## hcp Sc in P63/mmc, at 1.5 GPa
PBEsol results
remark: without LO-TO splitting
highest Γ-point phonon frequency: 245 cm-1
experiment: Sc (P63/mmc) at ambient pressure: highest zone-centre phonon = 230.5 cm⁻¹ (inelastic neutron scattering)